Computed values

NaLi5Cl3Br3 in No. 1 | hybrid DFT (HSE06) | density: 2.308 g/cm^3 | average nearest-neighbour interatomic distance: 2.446 Å | a-axis lattice constant: 5.806 Å | b: 7.043 Å | lattice parameter c: 8.170 Å | average bond length from Li to its 4 closest atoms: 2.468 Å
Ti4P5 in I4/m | DFT (r2SCAN) | density: 3.819 g/cm^3 | average nearest-neighbour interatomic distance: 2.460 Å | a-axis lattice constant: 7.791 Å | lattice parameter c: 4.961 Å | mean radius of the first coordination shell around the phosphorus site: 2.481 Å
BiAsS3 in No. 31 | r2SCAN+D3(BJ) | density: 5.260 g/cm^3 | average nearest-neighbour interatomic distance: 2.444 Å | a-axis lattice constant: 3.736 Å | b: 11.69 Å | lattice parameter c: 10.99 Å | average bond length from As to its 3 closest atoms: 2.423 Å
WMoRhPt in No. 47 | DFT (r2SCAN) | density: 16.07 g/cm^3 | average nearest-neighbour interatomic distance: 2.721 Å | a-axis lattice constant: 3.845 Å | b: 3.850 Å | lattice parameter c: 4.033 Å | mean distance between the rhodium site and the 12 closest atoms: 2.765 Å
SrCoCu2O4 in No. 123 | DFT-PBEsol | density: 5.412 g/cm^3 | average nearest-neighbour interatomic distance: 1.971 Å | a-axis lattice constant: 5.454 Å | lattice parameter c: 3.482 Å | average bond length from Cu to its 4 closest atoms: 1.930 Å | average bond length from Co to its 4 closest atoms: 1.850 Å
TiPd2Cd in No. 123 | DFT (r2SCAN) | density: 9.399 g/cm^3 | average nearest-neighbour interatomic distance: 2.725 Å | a-axis lattice constant: 3.155 Å | lattice parameter c: 6.624 Å | mean distance between the cadmium site and the 14 closest atoms: 3.030 Å
Lu3ZrO in No. 221 | DFT (r2SCAN) | density: 9.958 g/cm^3 | average nearest-neighbour interatomic distance: 2.558 Å | a-axis lattice constant: 4.724 Å | mean distance between the lutetium site and the 2 closest atoms: 2.362 Å
ZnLa2N2 in I4/mmm | DFT (r2SCAN) | density: 6.825 g/cm^3 | average nearest-neighbour interatomic distance: 2.168 Å | a-axis lattice constant: 3.774 Å | lattice parameter c: 12.68 Å | mean distance between the zinc site and the 2 closest atoms: 1.994 Å
Ag4SrPbO4 in No. 5 | DFT-PBEsol | density: 7.542 g/cm^3 | average nearest-neighbour interatomic distance: 2.109 Å | a-axis lattice constant: 8.685 Å | b: 8.510 Å | lattice parameter c: 6.217 Å | lattice angle β of the conventional cell: 130.8 degrees
Y2PtSi in Amm2 | DFT (r2SCAN) | density: 7.455 g/cm^3 | average nearest-neighbour interatomic distance: 2.805 Å | a-axis lattice constant: 4.167 Å | b: 3.987 Å | lattice parameter c: 10.75 Å | mean distance between the platinum site and the 2 closest atoms: 2.644 Å
In5Al2Sb7 in No. 119 | DFT (r2SCAN) | density: 5.250 g/cm^3 | average nearest-neighbour interatomic distance: 2.772 Å | a-axis lattice constant: 4.555 Å | lattice parameter c: 45.13 Å | mean distance between the aluminum site and the 4 closest atoms: 2.707 Å
Cu2CdPbTe4 in No. 121 | DFT (r2SCAN) | density: 6.379 g/cm^3 | average nearest-neighbour interatomic distance: 2.659 Å | a-axis lattice constant: 6.300 Å | lattice parameter c: 12.55 Å | mean distance between the lead site and the 4 closest atoms: 2.924 Å
MgIn3O in Pm-3m | DFT (r2SCAN) | density: 5.778 g/cm^3 | average nearest-neighbour interatomic distance: 2.599 Å | a-axis lattice constant: 4.800 Å | mean distance between the indium site and the 2 closest atoms: 2.400 Å
SrRh2P2 in No. 139 | DFT-PBEsol | density: 6.613 g/cm^3 | average nearest-neighbour interatomic distance: 2.514 Å | a-axis lattice constant: 3.909 Å | lattice parameter c: 11.68 Å | mean distance between the strontium site and the 20 closest atoms: 3.471 Å [experiment: a = 3.937, c = 11.715 Å (single crystal, 297.9 K, single-crystal X-ray diffraction)]
Y2Pt3RhAl2 in No. 156 | DFT (r2SCAN) | density: 10.36 g/cm^3 | average nearest-neighbour interatomic distance: 2.670 Å | a-axis lattice constant: 4.288 Å | lattice parameter c: 9.260 Å | mean distance between the rhodium site and the 11 closest atoms: 2.846 Å
Pd3Cu in No. 25 | DFT-PBEsol | density: 11.43 g/cm^3 | average nearest-neighbour interatomic distance: 2.671 Å | a-axis lattice constant: 2.697 Å | b: 4.443 Å | lattice parameter c: 4.643 Å | mean distance between the copper site and the 12 closest atoms: 2.697 Å
SrSn3Te3Se in No. 38 | DFT (r2SCAN) | density: 5.757 g/cm^3 | average nearest-neighbour interatomic distance: 3.107 Å | a-axis lattice constant: 4.498 Å | b: 12.82 Å | lattice parameter c: 9.057 Å | mean distance between the strontium site and the 6 closest atoms: 3.240 Å
BeAg2SnTeSe3 in No. 1 | hybrid DFT (HSE06) | density: 5.657 g/cm^3 | average nearest-neighbour interatomic distance: 2.413 Å | a-axis lattice constant: 6.034 Å | b: 6.155 Å | lattice parameter c: 6.993 Å | mean shortest distance from Se to any other atom: 2.241 Å
RbCdPO4 in No. 82 | DFT (r2SCAN) | density: 3.654 g/cm^3 | average nearest-neighbour interatomic distance: 1.812 Å | a-axis lattice constant: 5.768 Å | lattice parameter c: 8.002 Å | mean distance between the rubidium site and the 4 closest atoms: 2.817 Å
BaNb2O6 in C2/m | hybrid DFT (HSE06) | density: 4.955 g/cm^3 | average nearest-neighbour interatomic distance: 1.950 Å | a-axis lattice constant: 9.946 Å | b: 3.896 Å | lattice parameter c: 7.841 Å | lattice angle β of the conventional cell: 112.4 degrees [experiment: BaNb2O6 (phase not stated): density = 5.44 g/cm³]
CuAsS in No. 31 | DFT (r2SCAN) | density: 5.465 g/cm^3 | average nearest-neighbour interatomic distance: 2.281 Å | a-axis lattice constant: 3.550 Å | b: 4.936 Å | lattice parameter c: 5.915 Å | mean distance between the copper site and the 6 closest atoms: 2.467 Å [experiment: CuAsS (lautite, Pna21): density = 4.878 g/cm³ (from X-ray cell)]
ZrTa2Pd3Zn6 in No. 44 | DFT (r2SCAN) | density: 10.50 g/cm^3 | average nearest-neighbour interatomic distance: 2.676 Å | a-axis lattice constant: 4.435 Å | b: 13.30 Å | lattice parameter c: 6.247 Å | mean distance between the tantalum site and the 8 closest atoms: 2.679 Å
Rb3NaI4 in No. 65 | DFT (r2SCAN) | density: 3.517 g/cm^3 | average nearest-neighbour interatomic distance: 3.502 Å | a-axis lattice constant: 10.20 Å | b: 14.37 Å | lattice parameter c: 5.071 Å | mean distance between the sodium site and the 6 closest atoms: 3.424 Å
Si2Ge3 in C2/m | DFT (r2SCAN) | density: 4.208 g/cm^3 | average nearest-neighbour interatomic distance: 2.391 Å | a-axis lattice constant: 13.06 Å | b: 3.944 Å | lattice parameter c: 9.646 Å | lattice angle β of the conventional cell: 119.5 degrees
PbGe3Si in No. 44 | DFT (r2SCAN) | density: 5.914 g/cm^3 | average nearest-neighbour interatomic distance: 2.508 Å | a-axis lattice constant: 4.135 Å | b: 4.138 Å | lattice parameter c: 29.75 Å | mean distance between the lead site and the 4 closest atoms: 2.676 Å
KNaTiWN4 in No. 82 | hybrid DFT (HSE06) | density: 4.500 g/cm^3 | average nearest-neighbour interatomic distance: 2.072 Å | a-axis lattice constant: 5.562 Å | lattice parameter c: 8.347 Å | average bond length from K to its 4 closest atoms: 2.744 Å | average bond length from Na to its 4 closest atoms: 2.670 Å
GaSnSb in No. 164 | DFT (r2SCAN) | density: 5.485 g/cm^3 | average nearest-neighbour interatomic distance: 2.653 Å | a-axis lattice constant: 4.463 Å | lattice parameter c: 10.89 Å | mean distance between the tin site and the 4 closest atoms: 2.784 Å
anti-K2NiF4-type Ca4As2O | DFT (r2SCAN) | density: 3.401 g/cm^3 | average nearest-neighbour interatomic distance: 2.572 Å | a-axis lattice constant: 4.547 Å | lattice parameter c: 15.40 Å | mean distance between the arsenic site and the 9 closest atoms: 3.155 Å [experiment: a = 4.537 Å]
Ga5AlPN5 in P3m1 | DFT (r2SCAN) | density: 5.293 g/cm^3 | average nearest-neighbour interatomic distance: 1.969 Å | a-axis lattice constant: 3.266 Å | lattice parameter c: 16.19 Å | mean distance between the nitrogen site and the 4 closest atoms: 1.969 Å
SrMgYWO6 in No. 8 | DFT (r2SCAN) | density: 6.207 g/cm^3 | average nearest-neighbour interatomic distance: 2.048 Å | a-axis lattice constant: 9.532 Å | b: 5.884 Å | lattice parameter c: 5.549 Å | lattice angle β of the conventional cell: 124.3 degrees
RbKNaP in F-43m | DFT-PBEsol | density: 2.675 g/cm^3 | average nearest-neighbour interatomic distance: 3.302 Å | a-axis lattice constant: 7.625 Å | mean distance between the phosphorus site and the 8 closest atoms: 3.302 Å
InAl3P2Sb2 in Cm | DFT (r2SCAN) | density: 4.026 g/cm^3 | average nearest-neighbour interatomic distance: 2.469 Å | a-axis lattice constant: 13.77 Å | b: 4.195 Å | lattice parameter c: 7.266 Å | lattice angle β of the conventional cell: 99.78 degrees